When LaNiO2 [#123] is calculated with SevenNet-0 (machine-learned potential), the average volume per atom is 13 Å³ per atom.

We ran PET-OMat-S (machine-learned potential) on Ta8Cu [I4/mmm] (remark: without LO-TO splitting) and found that its highest Γ-point phonon frequency is 160 1/cm.

We ran MACE-MPA-0 (machine-learned potential) on Sc2Zr2Au [I4/mmm] (remark: without LO-TO splitting) and found that its highest Γ-point phonon frequency is 167 1/cm.

We ran SOGGA on KLiZnTe2 [#119] and found that its compression modulus is 24 GPa.

When CsAuZrF6 [#5] is calculated with HSE06+BSE, the binding energy of the lowest zero-momentum exciton is 3.199 eV.

We ran LAK on MgHg2SSe2 [#156] (remark: doubtful: it includes the strain energy of another functional's geometry) and found that its E_form is -0.3 eV/atom.

When C54 RuAl2 is calculated with rev-vdW-DF2 (remark: doubtful: the gap is so narrow that the bands may be crossed or inverted), the theoretical VBM–CBM gap is 0.1 eV. When it is measured, the band gap is 0.3 eV (polycrystal, 95% dense, Arrhenius fit of resistivity above 500 K).

We ran DFT (PBEsol) on Ba2PbS3 [P-3m1] and found that its compression modulus is 51 GPa.

We ran r2SCAN meta-GGA on ordered Mo0.25W0.75O3 [#6] and found that its average volume per atom is 14 Å³ per atom.

We ran DFT-LDA on Au2CdSnSe4 [#121] and found that its average volume per atom is 26 Å³ per atom.

We ran PET-OMat-S (machine-learned potential) on Na4H2O2BrCl [#6] (-2% uniaxial deformation along [010]) and found that its average volume per atom is 17 Å³ per atom.

When KAgPtF6 [#149] is calculated with r2SCAN+D3(BJ)-ATM (remark: doubtful: it includes the strain energy of another functional's geometry), the E_form is -1.9 eV/atom.

When Ag2ZnGa [#119] is calculated with r2SCAN+D3(BJ), the electronic density of states near the Fermi level (within about 0.2 eV) is 0.292 states/eV per atom and the mean carrier speed at the Fermi energy is 9.464 10⁵ m/s.

When BaPdInGa [#160] is calculated with HSE06 hybrid DFT (remark: without LO-TO splitting), the highest Γ-point phonon frequency is 165 1/cm.

When Ir5Al4Ge [P4/mmm] is calculated with HISS, the theoretical VBM–CBM gap is 0.0 eV.

We ran HSE06 hybrid DFT on TlFeS2 [#12] (remark: not the ground state; doubtful: it relaxed to a cell whose proportions differ from the given one's by over 8%) and found that its average volume per atom is 24 Å³ per atom. In the lab, TlFeS2 (C2/m) shows a volume of 23.69 Å³/atom (diffraction).